Simulation summary

Within LAK, HNiS2 (Pmn21) is found to have a power reflection coefficient at 589 nm of 34.01 %, an index of refraction at 589 nm of 3.172, a 589 nm extinction coefficient of 1.349, an index of refraction at 193 nm of 1.437 and a 193 nm extinction coefficient of 0.996. Within HSE06, Zr3Pb4O10 (I4/mmm) is found to have a power reflection coefficient at 589 nm of 18.77 %, an index of refraction at 589 nm of 2.529, a 589 nm extinction coefficient of 0.000, an index of refraction at 193 nm of 2.678 and a 193 nm extinction coefficient of 1.531. TiBiO3 (P6_3/mmc) was studied in r2SCAN, where its power reflection coefficient at 589 nm equals 15.11 %, its index of refraction at 589 nm equals 1.008, its 589 nm extinction coefficient equals 0.847, its index of refraction at 193 nm equals 2.214 and its 193 nm extinction coefficient equals 1.539. TiPbSe3 (Pm-3m) was studied in TPSS, where its power reflection coefficient at 589 nm equals 50.62 %, its index of refraction at 589 nm equals 2.523, its 589 nm extinction coefficient equals 2.833, its index of refraction at 193 nm equals 1.108 and its 193 nm extinction coefficient equals 1.306. Within r2SCAN, PdPt2AgO6 (Cmmm) (+0.8% biaxial strain in the (001) plane) is found to have a power reflection coefficient at 589 nm of 36.01 %, an index of refraction at 589 nm of 3.436, a 589 nm extinction coefficient of 1.342, an index of refraction at 193 nm of 1.553 and a 193 nm extinction coefficient of 1.536. BiSr2SbO6 (R-3) (at the lattice parameters of Ca2BiSbO6) was studied in HSE06+BSE, where its power reflection coefficient at 589 nm equals 15.61 % and its index of refraction at 589 nm equals 2.306. Within MS-PBEl, CaCdCu4O6 (Pmm2) is found to have a power reflection coefficient at 589 nm of 19.04 %, an index of refraction at 589 nm of 1.962, a 589 nm extinction coefficient of 0.960, an index of refraction at 193 nm of 1.805 and a 193 nm extinction coefficient of 1.038. TaSn2VTe7Se (Pm) (under 8 GPa) was studied in rev-vdW-DF2, where its power reflection coefficient at 589 nm equals 52.70 %, its index of refraction at 589 nm equals 3.324, its 589 nm extinction coefficient equals 3.068, its index of refraction at 193 nm equals 1.207 and its 193 nm extinction coefficient equals 2.268. Within r2SCAN, B2 InPd (+3.6% biaxial strain in (110), no Poisson relaxation) is found to have a power reflection coefficient at 589 nm of 51.91 %, an index of refraction at 589 nm of 1.960, a 589 nm extinction coefficient of 2.746, an index of refraction at 193 nm of 1.312 and a 193 nm extinction coefficient of 2.124. GaNiV6 (Pm-3) (at the lattice parameters of Mo6NiGa) was studied in PBEsol, where its power reflection coefficient at 589 nm equals 64.53 %, its index of refraction at 589 nm equals 2.795, its 589 nm extinction coefficient equals 4.138, its index of refraction at 193 nm equals 1.136 and its 193 nm extinction coefficient equals 2.325. chalcopyrite SnCdAs2 (under biaxial strain of -0.75% in the (110) plane) was studied in PBEsol, where its power reflection coefficient at 589 nm equals 38.59 %, its index of refraction at 589 nm equals 3.401, its 589 nm extinction coefficient equals 1.668, its index of refraction at 193 nm equals 1.063 and its 193 nm extinction coefficient equals 2.315. Experimentally, unstrained SnCdAs2 (I-42d) has a refractive index of 3.7 (experimental value quoted from a compilation). Within MS-PBEl, ordered Mg0.8Hg0.2Te (R-3m) is found to have a power reflection coefficient at 589 nm of 36.70 %, an index of refraction at 589 nm of 3.759, a 589 nm extinction coefficient of 1.052, an index of refraction at 193 nm of 1.404 and a 193 nm extinction coefficient of 2.496.